Calculated properties

compound; space group; functional; atomic volume [Å³ per atom]; experimental value
marcasite-type OsP2; Pnnm; rVV10; 15.4; volume = 14.45 Å³/atom (120 K, diffraction)